Simulation summary

Li₂PdH₄ (space group I4/mmm); r²SCAN+rVV10; formation energy per atom -0.34 eV atom⁻¹
SrPdGa₃ (space group Cmcm); r2SCAN meta-GGA; lowest principal value of ρ_e-ph at 300 K from the r2SCAN functional 18.98 μΩ cm
BaThIr₂N₂ (space group P4̄m2); r2SCAN meta-GGA; net magnetization 0.00 μB per atom
SrBeAsH (space group P3m1); r2SCAN meta-GGA; computed energy gap 1.89 eV
MgCo₄Ge₃ (space group R3); r2SCAN meta-GGA; maximum local magnetic moment 0.74 Bohr magnetons; saturation magnetization 0.28 T; magnitude of the spin polarization at the Fermi level 54 %; ferromagnetic stabilization energy relative to the lowest competing magnetic order 60.4 meV per magnetic atom
CsSbO(OH)2 (space group P21/m); HSE06 hybrid DFT; computed minimum direct band gap 4.69 eV; computed band gap with SOC 4.68 eV; theoretical density 3.97 g/cc; E_hull (compound itself excluded from the hull) 17 meV atom⁻¹
V₂OBr₄ (space group C2/m); r²SCAN+rVV10; maximum local magnetic moment 2.24 Bohr magnetons; saturation magnetization 0.31 T; magnitude of the spin polarization at the Fermi level 100 %; ferromagnetic stabilization energy relative to the lowest competing magnetic order 12 meV per magnetic atom
YAB (YAl3(BO3)4) (space group R32); r2SCAN meta-GGA; theoretical density 3.74 g/cc; E_hull (compound itself excluded from the hull) -19 meV atom⁻¹; E_coh 6.77 eV atom⁻¹; vs measured: density = 3.72 g/cm³ (huntite type, single crystal)
RbCuH₂ (space group Immm); r2SCAN meta-GGA; formation energy per atom -0.20 eV atom⁻¹
chalcopyrite CuInS2 (space group I-42d); r2SCAN meta-GGA; formation energy per atom -0.64 eV atom⁻¹; vs measured: formation enthalpy = -221.7 kJ/mol
NaCaP (space group Pmc2₁); DFT (PBEsol); mean longitudinal optical phonon energy ħω_LO 32 meV
NbCoP2 (space group P63/mmc); DFT (PBEsol); Allen–Dynes logarithmic average frequency 26.7 meV; electron–phonon coupling constant times mean square phonon energy 258 meV²
Tl3Sb (space group Fm-3m); r2SCAN meta-GGA; computed energy gap 0.00 eV
NaTlS₂ (space group R3̄m); r2SCAN meta-GGA; theoretical density 5.44 g/cc; E_hull (compound itself excluded from the hull) 1 meV atom⁻¹; E_coh 2.95 eV atom⁻¹
Sc2B3 (space group R-3m); r2SCAN meta-GGA; theoretical density 3.52 g/cc; E_hull (compound itself excluded from the hull) 11 meV atom⁻¹; E_coh 6.13 eV atom⁻¹; DOS at the Fermi level 0.46 per eV per atom
ScAgZnAsP (space group P3m1); DFT (PBE); formation energy per atom -0.57 eV atom⁻¹
InO(OH) (space group Pmn2₁); r2SCAN meta-GGA; highest piezoelectric coupling k² for thickness-longitudinal vibration 5.5 %; maximum longitudinal piezoelectric coefficient d_33 4.9 pC/N; e_33,max 1.09 C/m²; maximum longitudinal piezoelectric voltage coefficient 51.0 mV m/N; hydrostatic charge constant (d_h) 4.6 pC/N; largest shear piezoelectric strain constant 5.7 pC/N
Li2TiS3 (space group C2/c); r2SCAN meta-GGA; optical permittivity ε_opt 10.66; frequency of the lowest Γ-point optical mode -130 cm^-1; highest zone-centre phonon wavenumber with the longitudinal-optical (LO) correction 415 cm^-1
LiVPO₄ (space group Pnma); r²SCAN+U; volume per atom 10.4 A^3/atom
PbSn2GeS4 (space group R3m); r2SCAN meta-GGA; m_h* along the heaviest direction 0.25 m0; separation ΔE between the top valence band and the next lower band at the hole band edge 2.07 eV; minimum energy separation to the next conduction band for states near the CBM 1.05 eV; minimum VB1–VB2 splitting over states near the VBM 1.76 eV; maximum electron or hole effective mass over all directions 0.30 m0
HgScSI (space group Pmmn); r²SCAN+D4; theoretical density 5.43 g/cc
Lu₃N₂ (space group R3̄m); r2SCAN meta-GGA; theoretical density 11.11 g/cc; E_hull (compound itself excluded from the hull) 68 meV atom⁻¹; E_coh 6.10 eV atom⁻¹; DOS at the Fermi level 0.32 per eV per atom
NaAsP₂S₆ (space group R3); r2SCAN meta-GGA; formation energy per atom -0.45 eV atom⁻¹
LiAlGe (space group P4/nmm), wavelength: 250, thickness: 10; PBEsol, for the best-conducting or the mean polarisation (remark: above a zero of ε1 at 0.64 eV that is too damped to count); lowest plasmon energy (best-conducting or mean polarization) 14.15 eV
Na3BiS4 (space group I-43m); r2SCAN meta-GGA; static dielectric constant 17.9
LuCuSb2 (space group P4/nmm); r2SCAN meta-GGA; formation energy per atom -0.57 eV atom⁻¹
SrHgPb (space group P63mc); PET-OMAD, quasi-harmonic to first order (on a structure that the potential relaxed and DFT didn't); direction-averaged linear CTE at 300 K (MLIP) 28.4 ppm/K; Grüneisen γ (300 K, ML potential) 2.08; linear thermal expansion coefficient along the a axis at 300 K from a machine-learning potential 17.0 ppm/K; coefficient of thermal expansion in the b direction at 300 K calculated with a machine learning interatomic potential 17.0 ppm/K; coefficient of linear thermal expansion parallel to c at 300 K (machine learning force field) 51.2 ppm/K
SrPt₃Be₂ (space group P6/mmm); r2SCAN meta-GGA; volume per atom 15.6 A^3/atom
Ac2SnTe4Se3 (space group P21/m); r²SCAN+rVV10; theoretical density 7.12 g/cc; E_hull (compound itself excluded from the hull) 10 meV atom⁻¹; E_coh 4.19 eV atom⁻¹; DOS at the Fermi level 0.17 per eV per atom
RaAc₂Te₃S₃ (space group Pmmn); rev-vdW-DF2; theoretical density 7.08 g/cc; DOS at the Fermi level 0.17 per eV per atom
Gd(CN2)F (space group Cmcm); r2SCAN meta-GGA; maximum local magnetic moment 6.88 Bohr magnetons; saturation magnetization 0.00 T; ferromagnetic stabilization energy relative to the lowest competing magnetic order -1 meV per magnetic atom
Sr₂CaNiSi (space group P6̄m2), wavelength: 633, thickness: 10; PBEsol, for the best-conducting or the mean polarisation; lowest plasmon energy (best-conducting or mean polarization) 5.24 eV